Sc₃Hf₃Hg₂PbB₈N (P3m1)
functional: r2SCAN
flatness of the minimum-surface-energy crystal shape: 5.06
surface area fraction of the dominant form on the equilibrium crystal shape: 72 %
surface energy weighted by Wulff facet area fractions: 0.89 J m-2
E_f of a 5 nm nanoparticle: -0.782 eV atom⁻¹

Li₃SbO₄ (I-43m)
functional: r2SCAN
density ρ: 4.55 g/cm^3
energy relative to competing phases: 40 meV per atom
energy of cohesion: 4.29 eV atom⁻¹

Bi₂WO₆ (P2₁2₁2₁)
functional: r2SCAN
modulus of rigidity (G): 16 GPa
Young's modulus (Y): 43 GPa

Na3O(N3) (P4/mbm)
functional: r2SCAN+rVV10
formation energy per atom: -0.65 eV atom⁻¹

(10-10)-oriented Mg2Cu3Si-type Mn₂Co₃Ge surface
functional: r2SCAN
work function Φ: 4.43 eV

Y3BO6 (Cmc21), O vacancy
functional: the study of a defect (r2SCAN, against HSE06's band edges)
mid-gap defect formation enthalpy ΔH_f(V_O) under extreme oxygen-poor growth conditions: 0.47 eV

BiIn₂O₃F₃ (Pnma)
functional: r2SCAN+rVV10
calculated direct gap E_g^dir: 3.57 eV

(0001)-oriented LiTm₂PS₂ surface (P-3m1), against: TiO2
functional: r2SCAN
remark: 4f levels left out
ionisation potential from a semi-local functional: 3.97 eV
electron affinity E_ea calculated with a semilocal XC functional: 3.05 eV

TiAl₂Ge (I4/mmm)
functional: r2SCAN
B_0: 119 GPa

(0001)-oriented Ti₄C₃Bi surface (P6₃/mmc)
functional: r2SCAN
surface energy: 0.36 J m-2

Y₂Cu₂O₅ (Pnma)
functional: HSE06
net magnetization: 0.00 μB per atom

Zr3Ti6SbO20 (P1)
functional: r2SCAN
modulus of rigidity (G): 76 GPa
Young's modulus (Y): 200 GPa

fcc Hg
functional: r2SCAN
atomic volume: 27.5 Å³/atom
lab value: Hg (P21/c): volume 45.13 Å³/atom (diffraction)

Mg₂Ti₃O₈ (P6₃mc)
functional: HSE06
calculated VBM–CBM gap: 4.48 eV

(001)-oriented Li₈Ca₅MgSi₄N₁₂ surface (C2/m)
functional: r2SCAN
remark: may be polar
surface energy: 1.45 J m-2

Pb₂Lu₂Bi₄O₁₁ (Cm)
functional: r2SCAN+U
net magnetization: 0.00 μB per atom

ErCuW₂O₈ (P2/c)
functional: HSE06
remark: 4f levels left out
calculated VBM–CBM gap: 2.07 eV

Ag₂₃Hg(AsO₄)₇(SO₄) (C2)
functional: HSE06
density ρ: 6.45 g/cm^3
energy relative to competing phases: 22 meV per atom

(021)-oriented SnIrBr₅ surface (C2/m)
functional: r2SCAN
surface energy: 0.01 J m-2

CuReO4 (Cmcm)
functional: r2SCAN+U+rVV10
formation energy per atom: -1.48 eV atom⁻¹

AgAl₃₁O₄₈ (R3)
functional: HSE06
calculated VBM–CBM gap: 2.41 eV

Ti₂PtAuBN (P-3m1)
functional: r2SCAN
density ρ: 11.61 g/cm^3
energy relative to competing phases: 91 meV per atom
energy of cohesion: 5.98 eV atom⁻¹
Fermi-level density of states: 0.43 per eV per atom

K4Bi3SbO12 (R3)
functional: HSE06
atomic volume: 16.6 Å³/atom

CsRh₄Pd₆Zn₄As₄ (P4/mmm)
functional: r2SCAN+rVV10
specific surface energy of the easiest face in its most favourable termination: 0.49 J m-2
work function Φ for the most stable facet and termination: 1.02 eV